Computed values

Crystal	Space group	Case	lab value	Functional	Result
cubic CsO4Cl	F-43m	+3.6% biaxial strain in the (111) plane, other dimensions held	-	SevenNet-l3i5 (machine-learned potential)	lowest q = 0 optical phonon frequency ν_opt (minus sign if imaginary) -40.25 cm^-1
orthorhombic Ba3SrSn2O8	Amm2	-	-	MACE-MPA-0 (machine-learned potential)	lowest q = 0 optical phonon frequency ν_opt (minus sign if imaginary) -51.32 cm^-1
alpha-GeTe	R3m	-1.5% biaxial strain in the (0001) plane	-	MACE-MPA-0 (machine-learned potential)	lowest q = 0 optical phonon frequency ν_opt (minus sign if imaginary) 120.2 cm^-1
hexagonal WS2	P63/mmc	+3.6% biaxial strain in the (0001) plane	unstrained WS2 (3R, R3m): electronic permittivity = 6.8 (along c, 77 K, derived from reflectance at 0.83 um, liquid-nitrogen temperature); unstrained WS2 (layered, uniaxial, P63/mmc): refractive index = 2.44 (at 1550 nm, along c, spectroscopic ellipsometry)	PBE+D3(BJ)	lowest q = 0 optical phonon frequency ν_opt (minus sign if imaginary) 26.07 cm^-1; one-third of the trace of the high-frequency dielectric tensor 12.18; long-wavelength index of refraction (isotropic average) 3.490
monoclinic Ga2AlBAs4	Cm	-	-	MACE-MPA-0 (machine-learned potential)	lowest q = 0 optical phonon frequency ν_opt (minus sign if imaginary) 71.40 cm^-1
hexagonal SrAuAs	P63/mmc	-	-	PET-OMat-S (machine-learned potential)	lowest q = 0 optical phonon frequency ν_opt (minus sign if imaginary) 48.02 cm^-1
monoclinic SnSi3C4	Cm	-	-	GFN1-xTB (tight binding)	lowest q = 0 optical phonon frequency ν_opt (minus sign if imaginary) 134.2 cm^-1
RhCo	P-6m2	+2.4% biaxial strain in the (10-10) plane	-	GGA-PBEsol	lowest q = 0 optical phonon frequency ν_opt (minus sign if imaginary) 147.1 cm^-1